How well do first-principles methods describe Ho2Si4CN6 (P21/c)?

Bulk modulus. Calculations give 182 GPa with r²SCAN. Measurements give 162 GPa (nitridocarbidosilicate, powder, high-pressure experiment).